Computed values

When NbTeI3 [P2/c, #13] is calculated with r²SCAN+rVV10, the mean atomic volume is 36 Å³ per atom.
We ran DFT-r2SCAN on ThSiO4 [I41/a, #88] and found that its formation enthalpy is -3.6 eV atom⁻¹. Experimentally, ThSiO4 (I41/amd) has a formation enthalpy of -2144 kJ/mol, or -3.703 eV/atom (powder, 298 K, oxide melt solution calorimetry).